In5AlP3Sb3 in #38 (under uniaxial strain of +0.8% in the [010] direction) was studied in DFT (PBEsol), where its mean atomic volume equals 23.6 Å³ per atom.

Sr4Ir4Ga2SnGe in #107 was studied in DFT (PBEsol), where its mean atomic volume equals 23.3 Å³ per atom.

HfTiO4 in Cmmm was studied in HSE06 hybrid DFT, where its mean atomic volume equals 11.3 Å³ per atom.

antifluorite potassium hexachlororhenate was studied in MACE-MPA-0 (machine-learned potential) (remark: not the ground state), where its mean atomic volume equals 29.1 Å³ per atom. In the lab, it shows a volume of 26.64 Å³/atom (diffraction).